When lithium on the nickel site (site 1 of 6) in Ni6Pt3Fe2Mn (Pmm2) (16.7% Li) is calculated with RPBE, the average DOS within approximately ±0.4 eV of the Fermi level is 0.763 states/eV per atom, the DOS spin polarization near EF is -30.36 %, the total magnetization of the cell is 13.47 μ_B and the largest on-site spin moment is 3.490 μ_B.

When the neutral hydrogen interstitial in 3C-SiC (F-43m) (54-atom cell) is calculated with PBE, the computed width of the largest electronic gap close to EF is 1.306 eV and the computed energy separation between the highest filled and lowest empty states is 0.000 eV. Experimentally, undoped SiC (3C, F-43m) has a band gap of 2.36 eV (298 K).

We ran PBEsol on ZnMnF2Cl2 (Cmmm) and found that its heat of formation is -1.63 eV atom⁻¹.

When ordered Ba0.5Sr0.5Zr0.5Ti0.5O3 (F-43m) is calculated with PBE, the CBM effective mass is 0.58 m₀.

When ordered AlP0.2As0.8 (P1) is calculated with PBE, the computed width of the largest electronic gap close to EF is 1.434 eV and the computed energy separation between the highest filled and lowest empty states is 1.434 eV.

We ran PBE on In2Sc2YN5 (Cm) and found that its lattice constant a is 10.93 Å, its length of lattice vector b is 3.309 Å and its c is 8.054 Å.

We ran PBEsol on the (001) surface of MgFe2O3 (I4/mmm) (6.4 Å film) and found that its vacuum work function is 3.17 eV.

We ran PBEsol on nitrogen on the sulfur site (site 2 of 3) in Ti5S8 (C2/m) (1 in 16) and found that its lattice constant a is 11.29 Å, its length of lattice vector b is 6.672 Å, its c is 8.121 Å, its doped-site bond distance d_avg, averaged over the 4 nearest neighbours is 2.038 Å and its change in cell volume per atom is -2.622 %.

We ran PBE on PdAgCuIn (P3m1) (remark: without LO-TO splitting) and found that its maximum zone-center phonon frequency (no LO-TO splitting) is 200 1/cm.

When the (11-20) surface of alpha-MoB2 (P6/mmm) (7.6 Å film) is calculated with r²SCAN, the computed E_gap is 0.00 eV. As measured, bulk MoB2 (hexagonal, P6/mmm) has a band gap of 0 eV (metallic, no gap).

When In substituting for Ge in Cd3GeS4 (R3m) (1 in 4) is calculated with PBE (remark: doubtful: it includes the strain energy of another functional's geometry), the substitutional energy is -0.45 eV.

We ran PBEsol on a slab model of the (0001) surface of Ag (about 7 Å thick, with Au for the outermost Ag) and found that its average DOS within approximately ±0.2 eV of the Fermi level is 0.300 states/eV per atom.

When lithium on the magnesium site in NiAs-type MgS (P63/mmc) (1 in 18) is calculated with PBEsol, the substitutional energy is 1.66 eV.

When a neutral vacancy on the silicon sublattice (site 1 of 2) in GeSi2N4 (P21/m) (28-atom cell, from the pure elements) is calculated with PBE (remark: doubtful: the run may have ended in a false, metastable or unconverged electronic or spin state), the E_f is 11.29 eV.

We ran PET-OMat-S (machine-learned potential) on ordered Ga0.5Al0.5As0.5Sb0.5 (Pm) and found that its heat of formation is -0.25 eV atom⁻¹.

We ran LDA on antimony on the molybdenum site in MoSSe (P-3m1) (under -3% of biaxial strain in the (0001) plane (on the ordered crystal's own axes), 1 in 8) (remark: doubtful) and found that its total magnetization of the cell is 0.248 μ_B and its largest on-site spin moment is 0.028 μ_B.

When the (110) surface of MnFeAl2 (P4/mmm) (8.1 Å film) is calculated with PBEsol, the specific surface energy is 2.23 J/m2.

When HfSi (P63/mmc) is calculated with PET-OMAD-S (machine-learned potential), the cell volume per atom is 19.3 A^3/atom. Experiment gives HfSi (Pnma) a volume of 16.97 Å³/atom (diffraction).

We ran LDA on a two-dimensional structure of ordered W0.5Mo0.5Se2 (Cc) (1 layer) and found that its EA is 3.85 eV.

When ordered MoS0.75Se0.5Te0.75 (Cm) is calculated with PBE (remark: doubtful: it includes the strain energy of another functional's geometry), the heat of formation is -0.56 eV atom⁻¹.

We ran revPBE on a neutral Cu vacancy in Al2Cu (Cmcm) (36-atom cell, Al-rich) (remark: doubtful: it includes the strain energy of another functional's geometry) and found that its E_f is 0.57 eV.

We ran LDA on a slab model of the (110) surface of Ag2LiGe (about 9 Å thick, with Pd for the outermost Ag) and found that its average DOS within approximately ±0.2 eV of the Fermi level is 0.333 states/eV per atom.

When the neutral nitrogen interstitial in NiSi2 (Fm-3m) (24-atom cell, Si-rich) is calculated with PBEsol, the E_f is 1.60 eV.

We ran optB88-vdW on indium on the molybdenum site (site 2 of 3) in Mo3ZrTe8 (Pm) (1 in 6) (remark: doubtful: it includes the strain energy of another functional's geometry) and found that its substitutional energy is 1.37 eV.

We ran PBE+D3 on a neutral vacancy on the gallium sublattice (site 2 of 2) in cadmium thiogallate (Ga2CdS4) (35-atom cell, from the pure elements) (remark: doubtful: it includes the strain energy of another functional's geometry) and found that its E_f is 5.63 eV.

We ran PBEsol on SnCuNi2 (Ama2) and found that its average DOS within approximately ±0.2 eV of the Fermi level is 0.581 states/eV per atom.

When the (110) surface of WCoCuAl (P4mm) (5.9 Å film) is calculated with EAM (force field), the specific surface energy is 1.80 J/m2.

We ran SCAN on silicon on the aluminum site (site 1 of 5) in Al5GaSb6 (P3m1) (1 in 15) (remark: doubtful: it includes the strain energy of another functional's geometry) and found that its substitutional energy is 1.69 eV.

When a neutral vacancy on the oxygen sublattice (site 3 of 4) in Hf3SrBa2O9 (P2/m) (30-atom cell, from the pure elements) is calculated with PBE (remark: doubtful: it includes the strain energy of another functional's geometry), the E_f is 6.72 eV.

We ran PBE on In3Ga2P3As2 (Cm) and found that its lattice constant a is 13.77 Å, its length of lattice vector b is 4.146 Å, its c is 10.18 Å, its mass density is 4.774 g cm⁻³, its average nearest-neighbor distance is 2.469 Å and its lattice angle β of the conventional cell is 119.5 deg.

When a neutral vacancy on the niobium sublattice in NbVCN (P3m1) (under -1.5% of biaxial strain in the (0001) plane, 36-atom cell) is calculated with PBEsol, the mean outward relaxation of the nearest neighbours around the defect is 0.039 Å and the greatest distance moved by any host atom is 0.071 Å.

When indium on the cadmium site in ordered Mg0.75Cd0.25S (R3m) (under -1.5% of biaxial strain in the (111) plane, 1 in 4) is calculated with WC (remark: doubtful), the total magnetization of the cell is 0.926 μ_B.